Simulation summary

Within r²SCAN, cubic Mn2O7Y2 in Fd-3m (remark: without LO-TO splitting) is found to have a top zone-centre optical mode of 712 cm-1. When it is measured, the highest zone-centre phonon is 591 cm⁻¹ (powder, Raman).

Within r²SCAN+rVV10, triclinic InLa9Te14 in P1 is found to have a magnetic moment per atom of 0.0 Bohr magnetons per atom.

Within r²SCAN+rVV10, cubic Cd24Hg7TcTe32 in P-43m is found to have a magnetic moment per atom of 0.0 Bohr magnetons per atom.

Within r²SCANh, Bi16Sc15AsO48 in R3 is found to have a magnetic moment per atom of 0.0 Bohr magnetons per atom.

Boron replacing carbon in cubic C3Sc4 in I-43d was studied in a hydrogen-like model (on r²SCAN+rVV10's band mass) (remark: a hydrogen-like estimate), where its depth ΔE of the deepest defect level from the closer of E_c and E_v equals 0.00 eV and its dopant acceptor ionisation energy from the valence-band edge equals 0.00 eV.

Within r²SCAN, wurtzite magnesium monosulfide in P6_3mc is found to have a bulk modulus of 60 GPa. In experiments on MgS (Fm-3m), the bulk modulus is 78.9 GPa.

Within r²SCAN+rVV10, orthorhombic Ag2HgI2S in Cmc2_1 is found to have a magnetic moment per atom of 0.0 Bohr magnetons per atom.

Within r²SCAN, tetragonal FeGeV2(201) in P4_2/mmc is found to have a work function Φ of 4.4 eV.